TiTaRuAl (P4mm), on the lattice of TiTaRuCo | DFT-PBE | density of states N(E) averaged over approximately EF ± 0.2 eV 1.067 states/eV per atom | avg. Fermi velocity vF 1.873 10⁵ m/s | direction-averaged Drude plasma frequency 2.710 eV | ωp (basal plane) 2.962 eV | intraband plasma frequency ωp (E ∥ c) 2.119 eV | directionally averaged resistivity–mean free path product 16.39 10⁻¹⁶ Ω m²
Nb2WTiO8 (Pmmm, no. 47) | DFT-PBEsol | theoretical Eg 0.00 eV
ZnCdSnO3 (P4mm) | DFT (LDA) (remark: doubtful: it includes the strain energy of another functional's geometry) | formation energy from the elements -1.05 eV per atom
PbHgS2 (P3m1, no. 156) | rVV10 | hole effective mass (harmonic mean over directions) 0.672 m_0
Zn3GeO4 (Cm) | DFT (LDA) (remark: doubtful: the gap is so narrow that the bands may be inverted) | hole effective mass (harmonic mean over directions) 2.138 m_0
SnSi4C5 (Imm2, no. 44) | GFN1-xTB (tight binding) (remark: doubtful) | hole effective mass (harmonic mean over directions) 0.837 m_0
Mg6ZnS7 (R-3m) | DFT-PBEsol | average electron effective mass 0.40 m_0
CuAu-ordered GaAlN2 (P-4m2) | HSE06@PBE | theoretical Eg 4.18 eV
Ti2ReMoS8 (P3m1, no. 156) | DFT-r2SCAN | density of states N(E) averaged over approximately EF ± 0.4 eV 0.307 states/eV per atom
AgGaS2 (Amm2) | DFT-PBEsol | formation energy from the elements -0.27 eV per atom; vs observed: AgGaS2 (I-42d): formation enthalpy = -302.8 kJ/mol (298 K, EMF)
InAlSb2 (P3m1, no. 156), biaxial ε∥ = -1%, (0001) plane | DFT-PBEsol | cell volume per atom 31.4 Å³ per atom
MgZnO2 (P-6m2, no. 187), uniaxial ε_[0001] = +1.6%, ε⊥ = 0 | DFT-PBEsol (remark: without LO-TO splitting) | ω_max(Γ) 507 cm-1
MgZnSnGeO6 (R3, no. 146), at a pressure of 6 GPa | rigid-ion Morse (force field) | cell volume per atom 10.2 Å³ per atom
TaMo3Se8 (Imm2), -1% biaxial strain in the (010) plane | PBE+D3(BJ) | ΔE vs. the undeformed cell 2.895 meV per atom | mean in-plane stress σ∥ (positive = tensile) -2.214 GPa
Ga7AlP8 (P3m1, no. 156) | HSE06@PBE | theoretical Eg (direct) 2.208 eV
Sr2HfTiO6 (P4/mmm, no. 123), at a pressure of 12 GPa | PET-MAD-S 1.6+D3(BJ) (machine-learned potential) | cell volume per atom 12.1 Å³ per atom
BaAuInAs2 (P3m1, no. 156) | DFT-r2SCAN | theoretical Eg 0.00 eV
wolframite-type MgWO4 (P2/c), -0.8% biaxial strain in the (100) plane | DFT-r2SCAN | cell volume per atom 10.8 Å³ per atom; vs observed: unstrained MgWO4 (P2/c): volume = 11.00 Å³/atom (diffraction)
B1 AgCl | DFT-PBE (remark: without LO-TO splitting) | ω_max(Γ) 99 cm-1; vs observed: highest zone-centre phonon = 119 cm⁻¹ (25 K, far-infrared reflection)
HfSnSe4, 2D sheet | HSEsol (remark: doubtful: the step to a band edge, which was taken from another method's bands, may not hold here) | IP 6.40 eV
ZrTiO4 (Pnc2, no. 30) | DFT-PBEsol | formation energy from the elements -3.31 eV per atom; vs observed: ZrTiO4 (orthorhombic alpha-PbO2 type, disordered, Pbcn): formation enthalpy = -2015 kJ/mol, or -3.481 eV/atom (powder, 298 K, oxide-melt solution calorimetry with tabulated oxide enthalpies)
In2AlP2As (Imm2, no. 44), -1% [010] uniaxial strain | DFT-PBE | theoretical Eg (direct) 1.099 eV
alpha-NiS (P63/mmc) | SevenNet-0 (machine-learned potential) | formation energy from the elements -0.27 eV per atom; vs observed: formation enthalpy = -92.8 kJ/mol (NiAs type, 298 K)
Al2PAs (R3m, no. 160), keeping the Ga2PAs lattice | MACE-MPA-0+D3(BJ) (machine-learned potential) | B0 94 GPa
hcp La | DFT-PBEsol (remark: doubtful) | avg. Fermi velocity vF 3.368 10⁵ m/s
Y3AlO6 (R3, no. 146), -1.2% [11-20] uniaxial strain | DFT-PBEsol | ΔE vs. the undeformed cell 1.120 meV per atom | uniaxial stress (tension positive) -2.303 GPa
Rb2Ni3S4 (Fmmm), -2.25% uniaxial strain along [010], other dimensions held | DFT-PBEsol | average electron effective mass 1.04 m_0
TiO2-B, biaxial ε∥ = -1.2%, (010) plane | GFN1-xTB (tight binding) | ΔE vs. the undeformed cell 2.227 meV per atom | mean in-plane stress σ∥ (positive = tensile) -2.912 GPa
RuNi (P3m1) | MACE-MPA-0 (machine-learned potential) | formation energy from the elements 0.13 eV per atom
HfTa3C4 (Pm-3m) | vdW-DF-cx | cell volume per atom 11.3 Å³ per atom
TaWS4, sheet | PET-MAD-S 1.6 (machine-learned potential) | formation energy from the elements -1.08 eV per atom
Al4PAs3 (Pmm2, no. 25) | PET-MAD-S 1.6 (machine-learned potential) | B0 70 GPa